Simulation summary

PET-OMAD-S+D3(BJ) (machine-learned potential) predicts that a sheet of BiSb5Se3Te6 [Cm] (2 layers) has an energy of cleavage of 0.7 J m-2.
PBE+D3(BJ) gives a bromine-on-selenium substitution (site 3 of 4) in ordered GaTe$_{0.5}$Se$_{0.5}$ [No. 156] (site fraction 1/12) an a-axis lattice constant of 3.949 Å, a c lattice constant of 32.46 Å, an average distance from the impurity site to the 3 nearest atoms of 2.724 Å and a lattice volume change on a per-atom basis of 0.489 %.
DFT (LDA) predicts that a sheet of BiSb$_{2}$ScSe$_{2}$Te$_{4}$ (remark: doubtful: it includes the strain energy of another functional's geometry) has a ΔH$_{f}$ of -0.4 eV per atom.
In experiments on NiTiO3 (R-3), the saturation moment per atom is 0.446 μB (in a saturating field, 1.5 K, pulsed-field magnetisation). LDA+U gives ilmenite nickel titanate [No. 148] a net magnetization of 0.4 μB per atom.